Simulation summary

## CoNi3Si4(011) surface [Pm], no spin
DFT (r2SCAN) results
γ_surf: 1.8 J/m²

## La2Ga4O9 [Pbam]
DFT (r2SCAN) results
optical dielectric constant calculated with r2SCAN: 3.89

## C4H4N2S2(102) surface [P2_1/c]
r2SCAN+rVV10 results
valence band maximum below the vacuum level: 5.8 eV

## BiAl(BO3)2 [R-3]
G0W0 with spin-orbit coupling results
calculated VBM–CBM gap: 5.3 eV

## Ba3Bi2RuO9 [P-1]
DFT (r2SCAN) results
calculated VBM–CBM gap: 0.8 eV

## In2Te5(II), (001) surface
the study of adsorption in HSE06 (starting from r2SCAN+rVV10's structures) results
E_ads of CO (HSE06): 0.02 eV

## La2Te2S(100) surface [Pnma]
r2SCAN+rVV10 results
valence band maximum below the vacuum level: 5.3 eV

## ThAl2 [P6/mmm]
DFT (r2SCAN) results
atomic volume: 23 Å³ per atom
measured: volume = 23.13 Å³/atom (diffraction)

## Y2Hf2N3 [R-3m]
DFT (r2SCAN) results
calculated density: 9.06 g/cm3
energy relative to competing phases: 107 meV/atom
crystal binding energy relative to isolated atoms: 6.65 eV atom⁻¹
N(EF): 0.33 per eV per atom

## In3AlP4 [I-42m]
HSE06 with spin-orbit coupling where it matters, averaged at 300 K, over all directions results
avg. mh* at the HSE06 level: 0.61 m0

## Cu2CdSnSe2S2 [C2], H interstitial
r2SCAN, against HSE06's band edges results
E_f(H_i⁺, EF = E_VBM): 0.89 eV

## Ag2CuCoO4 [P2/m]
r2SCAN+U results
incompressibility: 169 GPa

## SrTa4O11(10-10) surface [P6_322]
DFT (r2SCAN) results
γ_surf: 1.2 J/m²

## wurtzite GaN [P6_3mc], Ag atom occupying a Ga lattice site
r2SCAN, against HSE06's band edges results
donor energy level below the bottom of the conduction band: 2.36 eV

## Hg3BeTe4(001) surface [I-42m], against: water
band alignment (HSE06, as a correction to r2SCAN+rVV10) results
remark: about 0.5 eV more on a face of like energy
VBM offset below the O₂/H₂O redox level at pH 7 (HSE06): -0.24 eV

## LiTi4N4(001) surface [I4/m]
DFT (r2SCAN) results
γ_surf: 1.5 J/m²

## CoPt3Si8(221) surface [Pm-3m], no spin
DFT (r2SCAN) results
γ_surf: 1.1 J/m²

## CaGa5(11-20) surface [P6/mmm]
DFT-LDA results
γ_surf: 0.4 J/m²

## ZrCuSiAs-type LaZnAsO [P4/nmm]
r2SCAN+rVV10 results
E_f: -2.1 eV atom⁻¹

## CsY2CuS4 [Cmcm]
DFT (r2SCAN) results
magnetic moment: 0.0 μB per atom

## Ca3MoO6 [R-3]
hybrid DFT (HSE06) results
calculated VBM–CBM gap: 4.0 eV

## Cs2In7Sb [P4mm]
r2SCAN+rVV10 results
calculated density: 6.12 g/cm3
energy relative to competing phases: 13 meV/atom
crystal binding energy relative to isolated atoms: 2.57 eV atom⁻¹
N(EF): 0.27 per eV per atom

## Mn3Pt12In [P4/mmm]
DFT (r2SCAN) results
calculated density: 17.83 g/cm3
energy relative to competing phases: 3 meV/atom
crystal binding energy relative to isolated atoms: 5.51 eV atom⁻¹
N(EF): 0.75 per eV per atom

## FeCo6Si3 [P2_1/m]
DFT (r2SCAN) results
calculated density: 7.67 g/cm3
energy relative to competing phases: 75 meV/atom
crystal binding energy relative to isolated atoms: 4.99 eV atom⁻¹
N(EF): 0.22 per eV per atom

## Sr2Ti3Nb4O18 [P2_1/c]
hybrid DFT (HSE06) results
calculated VBM–CBM gap: 4.4 eV

## KNaTe [Pnma], Sb atom occupying a Te lattice site
r2SCAN+rVV10, against HSE06's band edges results
depth ΔE of the deepest defect level from the closer of Ec and Ev: 1.43 eV
donor energy level below the bottom of the conduction band: 2.49 eV
dopant acceptor level above the VBM: 1.47 eV

## n = 2 Ruddlesden–Popper Sr3Ti2O7
r2SCAN (on a learned potential's structures, which DFT didn't relax again where its forces were small, with any size correction from that potential's own relaxations) results
migration energy Em of Cu_i along the easiest route: 0.187 eV

## Ca2HgZnSe4 [I-42m]
DFT (r2SCAN) results
E_f: -1.2 eV atom⁻¹

## Na3Cu2FeO6 [C2/m]
r2SCAN+U results
rigidity modulus: 79 GPa

## ScIr3B2 [P6/mmm]
DFT (r2SCAN) results
remark: the magnetic order is undecided
magnetic moment: 0.0 μB per atom

## Ga2S3 [R-3m]
r2SCAN+rVV10 results
vacuum level offset ΔE_vac between the two sides of an isolated layer: 0.00 eV

## Sr7CrTi6Ir2O24 [Cm]
hybrid DFT (HSE06) results
calculated density: 5.99 g/cm3
energy relative to competing phases: 59 meV/atom